r2SCAN+rVV10 gives ThCa2F6 [P6_3/mmc] a V/N of 14.4 Å3/atom.

Experimentally, BaZn2As2O8 (P21/c) has a volume of 15.90 Å³/atom (diffraction). DFT-PBEsol predicts that BaZn2As2O8 [R-3] has a V/N of 13.0 Å3/atom.

DFT-r2SCAN predicts that Zn7GeS12H12Cl4 [C2] has a V/N of 18.9 Å3/atom.

vdW-DF-cx gives ThCo2Si [Cmcm] a V/N of 15.9 Å3/atom.

r2SCAN+rVV10 predicts that AlInRh2 [Fm-3m] has a V/N of 14.8 Å3/atom.

DFT-r2SCAN predicts that Ni2SbTe [P-6m2] has a V/N of 17.7 Å3/atom.

DFT-r2SCAN predicts that Ir4ThCsGe4 [P4/nmm] has a V/N of 21.9 Å3/atom.

r2SCAN+rVV10 predicts that GdO (gadolinium monoxide) [P6_3/mmc] has a V/N of 14.7 Å3/atom.

DFT-r2SCAN gives GaCu3Ni [Cm] a V/N of 11.7 Å3/atom.

r2SCAN+rVV10 predicts that Cs3SeS4 [P-1] has a V/N of 35.1 Å3/atom.

DFT-r2SCAN predicts that IrGaO4 [Cmmm] has a V/N of 10.4 Å3/atom.

Measurements on Al2Mn3Si3O12 (Ia-3d) find a volume of 9.81 Å³/atom (348 K, diffraction). r2SCAN+U predicts that spessartine garnet Al2Mn3Si3O12 has a V/N of 9.8 Å3/atom.